DFT results

At the DFT (PBEsol) level, Ca2Pt5AuAl4 in Cmmm (+1.5% uniaxial strain along [001], other dimensions held) (remark: doubtful) shows an average DOS within approximately ±0.4 eV of the Fermi level of 0.321 states/eV per atom and a strain-induced change in total energy of 3.414 meV per atom.
According to DFT (r2SCAN), Zr2HgI2Br2 in C2/m has a density of 5.658 g/cc, an average nearest-neighbour interatomic distance of 2.961 Å, a cell length a of 19.50 Å, a lattice parameter b of 3.641 Å, a c-axis lattice parameter of 6.622 Å and a β (conventional cell) of 95.97 °.
At the hybrid DFT (HSE06) level, CrSnO2 in P63/mmc (+0.75% biaxial strain in the (11-20) plane) shows a computed band gap of 0.00 eV.
At the GFN1-xTB (tight binding) level, orthorhombic Si$_{4}$CGe$_{3}$ in #38 shows an average DOS within approximately ±0.2 eV of the Fermi level of 0.184 states/eV per atom.
According to r2SCAN+rVV10, tetragonal PdNiGe in #129 has an E$_{form}$ of -0.45 eV/atom.
At the optB88-vdW level, orthorhombic Ba$_{2}$SiO$_{4}$ in #70 shows an E$_{form}$ of -3.22 eV/atom. Measurements on Ba2SiO4 (Pnma) find a formation enthalpy of -3.3874 eV/atom (298 K).
According to hybrid DFT (HSE06), trigonal LaAuZnSb$_{2}$ in #156 has a B$_{0}$ of 57 GPa.
According to DFT (PBEsol), triclinic CaMgTl$_{2}$Br$_{3}$Cl$_{3}$ in #1 has an E$_{form}$ of -1.61 eV/atom.
According to DFT (PBEsol), chalcopyrite ZnGeAs2 in I-42d has a volume per atom of 22.4 Å^3/atom. Experimentally, it has a volume of 22.40 Å³/atom (diffraction).
At the rVV10 level, rhombohedral Ti$_{3}$S$_{3}$Se$_{2}$Te in #146 (uniaxial strain ε = +3.6% along [0001]) shows a computed band gap of 0.00 eV.
According to DFT (PBEsol), VB in I41/amd has an electron-phonon resistivity at 300 K of 12.2 micro-ohm cm. As measured, VB (Cmcm) has a resistivity of 35 μΩ cm (293 K).
According to hybrid DFT (HSE06), CaGa2O4 in Cmcm (on the lattice of CaIn2O4) has a computed smallest valence-to-conduction band gap at the same k-point of 2.850 eV.
At the DFT (r2SCAN) level, Li6S2Se in I4/mmm (+1.5% biaxial strain in the (001) plane, other dimensions held) shows a lowest optical phonon frequency at Γ (imaginary shown as negative) of 119.1 cm-1, a ⟨ε$_{∞}$⟩ of 3.738, an isotropically averaged refractive index n(λ → ∞) of 1.933 and a refractive index difference n$_{e}$ − n$_{o}$ of -0.004.
At the r2SCAN+D4 level, monoclinic AgTlO$_{2}$ in #12 shows a volume per atom of 16.1 Å^3/atom.
At the vdW-DF-cx level, Ca4NAsTe in Cmcm (remark: doubtful: it includes the strain energy of another functional's geometry) shows an E$_{form}$ of -1.36 eV/atom.
At the DFT (PBEsol) level, Rh2Zr3Cd in Fmmm shows a Debye temperature derived from elastic moduli of 264.7 K.
At the vdW-DF level, orthorhombic Se in #63 shows a volume per atom of 35.2 Å^3/atom. When Se (P21/c) is measured, the volume is 29.25 Å³/atom (150 K, diffraction).
At the PBEsol+D3 level, tetragonal Hg$_{2}$ZnSeTe$_{2}$ in #119 shows a computed band gap of 0.00 eV.
At the hybrid DFT (HSE06) level, NaLaIn2Cl6 in #146 shows a computed smallest valence-to-conduction band gap at the same k-point of 4.721 eV, a directionally averaged hole effective mass (harmonic mean) of 5.408 m_0, a shear modulus (VRH average) of 5.20 GPa, a VRH-averaged elastic modulus E of 13.74 GPa, an elastic constant C$_{11}$ of 22.98 GPa and an elastic constant C$_{12}$ of 13.98 GPa.
At the DFT (PBEsol) level, monoclinic Ga$_{3}$NSbAs in #9 shows an average DOS within approximately ±0.4 eV of the Fermi level of 0.096 states/eV per atom, a shear modulus (VRH average) of 42.83 GPa, a VRH-averaged elastic modulus E of 108.7 GPa, a max. Γ phonon freq. (computed cell) of 577.1 cm-1, a ΔE$_{mix}$ vs. Imm2 Ga$_{3}$NAs$_{2}$ and Imm2 Ga$_{3}$NSb$_{2}$ of 16.57 meV per atom and a Poisson's ratio from the Hill-averaged bulk and shear moduli of 0.269.
At the PET-OMAD-S+D3(BJ) (machine-learned potential) level, trigonal LiYSe$_{2}$ in #164 shows an elastic constant C$_{44}$ of 26.69 GPa, a Poisson's ratio from the Hill-averaged bulk and shear moduli of 0.217, a longitudinal wave velocity of the polycrystalline aggregate of 4.219 km s⁻¹, a transverse acoustic velocity v$_{T}$ in polycrystalline form of 2.538 km s⁻¹ and a Debye temperature derived from elastic moduli of 301.9 K.
According to LAK, tetragonal TiSnO$_{4}$ in #119 has a computed band gap of 2.87 eV.
According to DFT (r2SCAN), SrBi2HfO6 in R3 has a directionally averaged hole effective mass (harmonic mean) of 3.282 m_0.
At the PET-OMat-S (machine-learned potential) level, orthorhombic PbZn$_{3}$S$_{2}$Se$_{2}$ in #35 shows a volume per atom of 24.7 Å^3/atom.
At the DFT (PBEsol) level, orthorhombic ordered Si$_{0.5}$Sn$_{0.5}$ in #51 (biaxially strained by +1.2% in the (001) plane) shows a strain-induced change in total energy of 2.026 meV per atom and a mean in-plane stress σ$_{∥}$ (positive = tensile) of 0.960 GPa.
At the DFT (PBEsol) level, trigonal ordered In$_{0.5}$Al$_{0.5}$P in #156 (pressure: 1 GPa) (remark: without LO-TO splitting) shows an ω$_{max}$(Γ) of 417 cm-1.
At the DFT (PBEsol) level, rhombohedral LaCo$_{2}$Si in #166 shows an average DOS within approximately ±0.2 eV of the Fermi level of 0.889 states/eV per atom, a ⟨v$_{F}$⟩ of 2.507 10⁵ m/s, a shear modulus (VRH average) of 35.08 GPa, a VRH-averaged elastic modulus E of 94.11 GPa, an elastic constant C$_{11}$ of 175.2 GPa and an elastic constant C$_{12}$ of 46.70 GPa.
At the DFT (r2SCAN) level, trigonal Sc$_{2}$MnRu$_{2}$Sn in #164 shows a cell length a of 4.575 Å, a c-axis lattice parameter of 5.534 Å, a density of 7.708 g/cc and an average nearest-neighbour interatomic distance of 2.746 Å.
According to DFT (r2SCAN), orthorhombic Ca$_{2}$Ga$_{3}$ in #71 has an E$_{form}$ of -0.48 eV/atom.
At the DFT (r2SCAN) level, rhombohedral TiSi$_{3}$C$_{4}$ in #160 shows a CBM effective mass of 0.87 m_0.
At the DFT (r2SCAN) level, orthorhombic TaIr in #65 (constrained to the VIr lattice) shows a lowest optical phonon frequency at Γ (imaginary shown as negative) of 103.4 cm-1.
At the HSE06+D3 level, monoclinic CaN$_{2}$Cl$_{2}$ in #12 (biaxially strained by +0.8% in the (001) plane) shows a cell length a of 7.164 Å, a lattice parameter b of 4.134 Å, a c-axis lattice parameter of 9.134 Å, a density of 1.725 g/cc, an average nearest-neighbour interatomic distance of 2.095 Å and a minimum distance from N to its nearest neighbors of 1.102 Å.